Simulation summary

Cd3Zn4Se7 [R3m] was studied in Stillinger-Weber (force field), where its mean atomic volume equals 24.7 Å3/atom.
CuV2O4 [Fd-3m] was studied in r2SCAN meta-GGA (remark: not the ground state), where its mean atomic volume equals 10.3 Å3/atom.
Na2HgBr2Cl2 [Cmmm] was studied in r2SCAN meta-GGA, where its mean atomic volume equals 26.9 Å3/atom.
ScGa [P2_1/m] was studied in r2SCAN meta-GGA, where its mean atomic volume equals 19.9 Å3/atom. In experiments on ScGa (Cmcm), the volume is 19.98 Å³/atom (diffraction).
InAlPSb [P222_1] was studied in HSEsol, where its mean atomic volume equals 26.5 Å3/atom.
BaYAgS3 [Cmcm] was studied in DFT (PBEsol), where its mean atomic volume equals 23.3 Å3/atom.
GaAl2N3 [Imm2] ((001) biaxial strain, ε = -1%) was studied in r2SCAN meta-GGA, where its mean atomic volume equals 10.6 Å3/atom.
Ga4Te3Se3 [P1] (P = 6 GPa) was studied in r2SCAN meta-GGA, where its mean atomic volume equals 25.1 Å3/atom.
ZnO [P3m1] ((0001) biaxial strain, ε = +1.2%) was studied in Tersoff (force field), where its mean atomic volume equals 11.9 Å3/atom. When unstrained ZnO (P63mc) is measured, the volume is 11.90 Å³/atom (293 K, diffraction).
Ba4SbCl5 [Immm] was studied in PET-OMat-S (machine-learned potential), where its mean atomic volume equals 39.3 Å3/atom.
CdAl4As4S [R3m] was studied in PET-MAD-S 1.6 (machine-learned potential), where its mean atomic volume equals 23.3 Å3/atom.
InGaSb2 [P-4m2] was studied in r2SCAN+D3(BJ)+SOC, where its mean atomic volume equals 31.5 Å3/atom.
Within DFT (PBEsol), Ba4SiGeS4Se4 [Pm] ([010] axis strained uniaxially by -0.75%) is found to have a mean atomic volume of 27.8 Å3/atom.
CsK3GaI5 [P1] was studied in r2SCAN meta-GGA, where its mean atomic volume equals 46.4 Å3/atom.
Within r2SCAN+SOC, Hg3Cu [I4/mmm] is found to have a mean atomic volume of 19.6 Å3/atom.
B2NP [P-4m2] (at 4 GPa) was studied in vdW-DF3-opt2, where its mean atomic volume equals 8.6 Å3/atom.
Within PET-OMAD-S (machine-learned potential), GaAl3As2Sb2 [Cm] is found to have a mean atomic volume of 25.8 Å3/atom.
Within revTPSS, HfRuRh2B [P4/mmm] is found to have a mean atomic volume of 13.6 Å3/atom.
Within EAM (force field), TiCoAl [I4mm] ([001] axis strained uniaxially by -1%) (remark: doubtful: it relaxed to a cell whose proportions differ from the given one's by over 8%) is found to have a mean atomic volume of 15.0 Å3/atom.
Mo2AsP [Pmc2_1] was studied in r2SCAN meta-GGA, where its mean atomic volume equals 15.4 Å3/atom.
Co2GaAl [Fm-3m] was studied in PET-OMAD-S (machine-learned potential), where its mean atomic volume equals 11.3 Å3/atom.
CsMg4P3 [P4/mmm] was studied in vdW-DF3-opt1, where its mean atomic volume equals 24.5 Å3/atom.
V6MoW3 [Amm2] was studied in DFT (PBEsol), where its mean atomic volume equals 13.9 Å3/atom.
Within r2SCAN meta-GGA, Sc3CoNi2 [P4/mmm] (remark: doubtful) is found to have a mean atomic volume of 15.6 Å3/atom.
CsRbZn2Bi2 [P4mm] was studied in r2SCAN-L, where its mean atomic volume equals 34.6 Å3/atom.
InGa3As2P2 [Amm2] was studied in r2SCAN meta-GGA, where its mean atomic volume equals 22.8 Å3/atom.
CsKScBiSe4 [P2/m] was studied in DFT-LDA, where its mean atomic volume equals 28.1 Å3/atom.
YZrCu2 [Fm-3m] was studied in r2SCAN+D3(BJ)-ATM, where its mean atomic volume equals 18.7 Å3/atom.
Within DFT (PBEsol), HfTiMo2N4 [P2/m] is found to have a mean atomic volume of 10.2 Å3/atom.
Within r2SCAN meta-GGA, half-Heusler TiPtGe [F-43m] ((110) biaxial strain, ε = +3%) is found to have a mean atomic volume of 18.1 Å3/atom.
SrCa2SSe2 [Immm] (-1.2% biaxial strain in the (001) plane) was studied in DFT (PBEsol), where its mean atomic volume equals 25.3 Å3/atom.
ZrTi2ZnIn2 [I4/mmm] was studied in DFT-LDA, where its mean atomic volume equals 17.7 Å3/atom.